We ran DFT-PBEsol on Pb$_{3}$ZrHf$_{2}$O$_{9}$ (space group Cmmm, orthorhombic) and found that its volume is 14.0 Å³/atom.
When orthorhombic SrZrO$_{3}$ (space group Pnma, orthorhombic) (+1.5% uniaxial strain along [010]) is calculated with DFT-PBE, the calculated band gap is 3.77 eV.
When RuIrNi (space group I4mm, tetragonal) (on the lattice of RuCoNi) is calculated with DFT-PBEsol, the resistivity times mean free path, ρλ (in the basal plane) is 3.741 10⁻¹⁶ Ω m² and the resistivity times mean free path, ρλ (along c) is 5.702 10⁻¹⁶ Ω m².
When Ti$_{2}$PdNiSi$_{4}$ (space group Pm, monoclinic) is calculated with PET-OMat-S (machine-learned potential) (remark: without LO-TO splitting), the top optical phonon is 451 cm-1.
When Mg$_{4}$Sn$_{3}$SiP$_{8}$ (space group P3m1, trigonal) is calculated with DFT-HSE06, the calculated band gap is 0.18 eV.
We ran DFT-PBEsol on CaTaO3 (space group Pm-3m) and found that its lattice constant a is 3.987 Å, its density is 7.051 g/cm³, its mean distance to the nearest neighbour is 2.158 Å, its shortest distance from Ca to its first shell of neighbours is 2.819 Å and its longest distance from Ca to its first shell of neighbours is 2.819 Å.
We ran DFT-PBEsol on Cs2SnI6 (space group Fm-3m) (-2% uniaxial strain along [001]) (remark: without LO-TO splitting) and found that its top optical phonon is 159 cm-1.
When RhCu (space group Pm$\bar{3}$m, cubic) (at 12 GPa) is calculated with DFT-r2SCAN, the volume is 12.1 Å³/atom.
When AlGaO$_{3}$ (space group R$\bar{3}$, rhombohedral) (+1.5% biaxial strain in the (0001) plane) is calculated with DFT (LDA), the hole mass (harmonic mean over directions) is 1.557 m_e.
When GeSi$_{5}$C$_{6}$ (space group P3m1, trigonal) is calculated with GFN1-xTB (tight binding) (remark: without LO-TO splitting), the top optical phonon is 771 cm-1.
We ran DFT-PBEsol on an ultrathin sheet of HSnPSe$_{3}$ and found that its height between the outermost atoms is 5.418 Å, its lattice constant a is 4.361 Å, its lattice constant b is 9.890 Å and its mean distance from the Se site to its first shell of neighbours is 2.200 Å.
When α-AlPO$_{4}$ is calculated with DFT-PBE (remark: doubtful), the hole mass (harmonic mean over directions) is 3.939 m_e.
When TaNb$_{2}$N$_{3}$ (space group P$\bar{6}$m2, hexagonal) is calculated with DFT (LDA), the density of states within about 0.2 eV of the Fermi level is 0.107 states/eV per atom.
We ran LAK on Pb$_{2}$SnTiO$_{6}$ (space group R3m, rhombohedral) (remark: doubtful: it includes the strain energy of another functional's geometry) and found that its energy of formation is -2.17 eV/atom.
When Co (space group Fm$\bar{3}$m, cubic) (at 10 GPa) is calculated with DFT-PBEsol, the lattice constant a is 3.434 Å, the density is 9.668 g/cm³, the mean distance to the nearest neighbour is 2.428 Å, the shortest distance from Co to its first shell of neighbours is 2.428 Å, the longest distance from Co to its first shell of neighbours is 2.428 Å and the change in volume is -3.570 %. Experiment gives Co (fcc, Fm-3m) at ambient pressure a = 3.544 Å (high-temperature phase). Experiment gives Co (β, Fm-3m) at ambient pressure a density of 8.7 g/cm³ (293 K).
When ScNbO$_{4}$ (space group Cmmm, orthorhombic) is calculated with DFT-HSE06, the calculated smallest direct gap is 3.580 eV. In the lab, ScNbO4 (monoclinic wolframite-type, P2/c) shows a band gap of 4.8 eV (powder, UV-vis diffuse reflectance).